First-principles data

compound, space group, case, method, remark, result, experiment
rhombohedral Ge5 S1 Se3 Te1, "R3m, No. 160", "(11-20) surface plane, film 7.9 angstroms in thickness", DFT-HSE06, -, ionization potential 5.2 eV, -
NiPdSi, P-62m, -, MACE-MPA-0 (machine-learned potential), -, elastic constant C44 84.12 GPa; Poisson's ratio (Hill average) 0.403; longitudinal speed of sound in a polycrystal 5.079 km/s; transverse speed of sound in a polycrystal 2.044 km/s; elastic Debye temperature 294.5 K, -
trigonal C1 N5 Nb1 Ti5, "P3m1, No. 156", "neutral point defect V_Ti (site 5 of 5), cell size N_atoms = 48", DFT-r2SCAN, -, mean outward shift of the defect site's first shell of neighbours 0.072 Å; largest shift of a host atom 0.144 Å, -
monoclinic Cd3 Hg1 Mg1 Se1 Te4, "Cm, No. 8", -, DFT-r2SCAN, -, transverse speed of sound in a polycrystal 1.568 km/s; elastic Debye temperature 162.4 K, -
trigonal As2 Bi1 Y3, "P-3m1, No. 164", "(10-10) surface plane, film 7.2 angstroms in thickness", DFT-r2SCAN, -, electron affinity 3.6 eV, -
AgNO3, P21212, "Pb substituting for Ag, 1 in 8", r2SCAN+SOC, -, substitution energy 0.0 eV, -
CaAg2In, Fm-3m, "(110) surface, 7.3 Å film", r2SCAN+D3(BJ)-ATM, -, surface energy 0.9 J/m2, -
monoclinic F12 Na2 Os1 Ru1, "C2, No. 5", -, DFT-r2SCAN, -, calculated band gap 1.3 eV, -
monoclinic Mo1 Nb1 Se4, "C2/m, No. 12", "sheet, layer count 1", HSE06+D3(BJ), -, density of states within about 0.2 eV of the Fermi level 0.393 states/eV per atom, -
orthorhombic C1 Na1 Np1 O5, "Pmn21, No. 31", -, LDA+U, -, magnetic moment 0.2 μB/atom, -
rhombohedral Hf2 Te3, "R-3, No. 148", "point defect Se_Te, 1/18 substitution", DFT-r2SCAN, -, substitution energy -0.7 eV, -
monoclinic Ge2 Mo1 Si4 Ta2, "C2, No. 5", -, DFT-PBEsol, -, density of states within about 0.2 eV of the Fermi level 0.337 states/eV per atom, -
Sr2ScRuO6, R-3, -, HISS, not the ground state, calculated widest gap near the Fermi level 2.929 eV; calculated gap between filled and empty levels 2.929 eV; largest spin moment on one atom 1.935 μB, "Sr2ScRuO6 (P21/c): ordered moment = 1.97 μB (for Ru, 3 K, neutron powder diffraction)"
bridgmanite (magnesium metasilicate), "Pnma, No. 62", "point defect W_Mg, 1/8 substitution", DFT-PBEsol, doubtful: the cell isn't fully relaxed, net spin moment of the cell 2 μB; largest spin moment on one atom 1.029 μB, -
Fe7Co, Fmmm, -, DFT-PBEsol, doubtful, density of states within about 0.2 eV of the Fermi level 1.411 states/eV per atom; spin polarisation near the Fermi level 0.70 %; shear modulus (Hill average) 162.8 GPa; Young's modulus (Hill average) 394.2 GPa; largest spin moment on one atom 1.240 μB; Poisson's ratio (Hill average) 0.210, -
rhombohedral Au3 Sb2, "R-3m, No. 166", "point defect As_Sb, 1/14 substitution", DFT-PBEsol, -, substitution energy 0.4 eV, -